Calculated properties

When α-cobalt metal (+0.8% biaxial strain in the (0001) plane) is calculated with PBE, the mean atomic volume is 11.0 Å³/atom. In the lab, unstrained Co (P63/mmc) shows a volume of 11.07 Å³/atom (diffraction).

We ran MACE-MPA-0 (machine-learned potential) on CuNi₂Ru (Cmmm) and found that its mean atomic volume is 12.1 Å³/atom.

When Mo₂S₃Se (Imm2) (+1.5% biaxial strain in the (001) plane) is calculated with PBE+D3(BJ), the mean atomic volume is 18.4 Å³/atom.

When Ga₂TeSe (R3m) (+2% biaxial strain in the (0001) plane) is calculated with PBE+D3(BJ), the mean atomic volume is 27.8 Å³/atom.

We ran PBEsol+D3 on Ba2OTe (P3m1) (at 3 GPa) and found that its mean atomic volume is 33.7 Å³/atom. Measurements on Ba2OTe (P4/nmm) at ambient pressure find a volume of 31.49 Å³/atom (200 K, diffraction).

We ran r2SCAN on Ni₂PtPdSi₄ (Pm) and found that its mean atomic volume is 13.5 Å³/atom.

When Cu₂CsBr₃ (Cmcm) is calculated with PBEsol, the mean atomic volume is 29.0 Å³/atom. Experimentally, it has a volume of 29.52 Å³/atom (diffraction).

We ran PET-OMat-S (machine-learned potential) on Ti₄HfN₅ (I4/m) (-1.6% uniaxial strain along [100]) and found that its mean atomic volume is 10.0 Å³/atom.

We ran AM05 on Zn₅CdO₆ (Cm) (+0.8% biaxial strain in the (100) plane) and found that its mean atomic volume is 12.6 Å³/atom.

When ZrHfPb₂O₆ (P4mm) (+1.6% biaxial strain in the (110) plane) is calculated with PBEsol, the mean atomic volume is 14.5 Å³/atom.

When W₅TaN₆ (P6̄m2) is calculated with PET-OMat-S (machine-learned potential), the mean atomic volume is 10.5 Å³/atom.

We ran LDA on W₃V₂Ta (Cmmm) (-1.5% uniaxial strain along [100]) and found that its mean atomic volume is 14.7 Å³/atom.

When Sn₂Cu₂Ag₃Pd (Pm) (-0.5% biaxial strain in the (100) plane) is calculated with PET-MAD-S 1.6 (machine-learned potential), the mean atomic volume is 16.8 Å³/atom.

When 2H-CuInO₂ (at 3 GPa) is calculated with LAK, the mean atomic volume is 13.9 Å³/atom. When CuInO2 (R-3m) at ambient pressure is measured, the volume is 13.60 Å³/atom (diffraction).

When CsI (Fm-3m) is calculated with PBE+D3(BJ), the mean atomic volume is 57.2 Å³/atom. Measurements on CsI (Pm-3m) find a volume of 47.62 Å³/atom (diffraction).

We ran PET-MAD-S 1.6 (machine-learned potential) on Al₅In (P2/m) (-1.2% uniaxial strain along [001]) and found that its mean atomic volume is 17.5 Å³/atom.

We ran PBE+D4 on In4Ga2As3Sb3 (Amm2) (at 6 GPa) and found that its mean atomic volume is 21.9 Å³/atom.

We ran PBEsol on Cd6S3SeTe2 (P3m1) and found that its mean atomic volume is 28.3 Å³/atom.

We ran Stillinger-Weber (force field) on CdZn4Se5 (I-4m2) (+1.6% uniaxial strain along [110]) and found that its mean atomic volume is 23.8 Å³/atom.

When CdCl₂ (cadmium dichloride) (R3̄m) (+2% biaxial strain in the (0001) plane) is calculated with PBE+D3(BJ), the mean atomic volume is 25.6 Å³/atom. As measured, unstrained CdCl2 (R-3m) has a volume of 24.94 Å³/atom (diffraction).

We ran PBE on AlGa₂In₃As₆ (P3m1) and found that its mean atomic volume is 26.6 Å³/atom.

We ran PET-OMat-S (machine-learned potential) on Hf2ZrSiO8 (Amm2) and found that its mean atomic volume is 11.2 Å³/atom.

When ZrTi₂CN₂ (P3m1) is calculated with r2SCAN, the mean atomic volume is 10.7 Å³/atom.

When SrRuO3 (Pm-3m) (at 10 GPa) is calculated with PET-OMat-S (machine-learned potential), the mean atomic volume is 11.8 Å³/atom. In experiments on SrRuO3 (Pnma) at ambient pressure, the volume is 12.08 Å³/atom (diffraction).

We ran CHGNet 0.3.0 (machine-learned potential) on MoW₃O₁₂ (Cm) (at 2.5 GPa) and found that its mean atomic volume is 14.3 Å³/atom.

When Ni₆As₂P (P6̄) (+2.25% biaxial strain in the (0001) plane) is calculated with r2SCAN+rVV10, the mean atomic volume is 11.9 Å³/atom.

We ran PBE on InGaN₂ (P4/nmm) and found that its mean atomic volume is 11.6 Å³/atom.

We ran PBEsol on NiCoHfSi₂ (I4̄m2) (-2.4% biaxial strain in the (001) plane) and found that its mean atomic volume is 12.7 Å³/atom.

We ran PBEsol on Fe₂Mn (C2/m) (remark: doubtful) and found that its mean atomic volume is 10.4 Å³/atom.

We ran MACE-MPA-0 (machine-learned potential) on In₂PAs (P4̄m2) and found that its mean atomic volume is 28.1 Å³/atom.

We ran PBEsol on WMoSi4 (P2) (+1% biaxial strain in the (100) plane) and found that its mean atomic volume is 13.5 Å³/atom.

We ran MACE-MPA-0 (machine-learned potential) on Ni₂CuO₄ (Fd3̄m) and found that its mean atomic volume is 10.1 Å³/atom.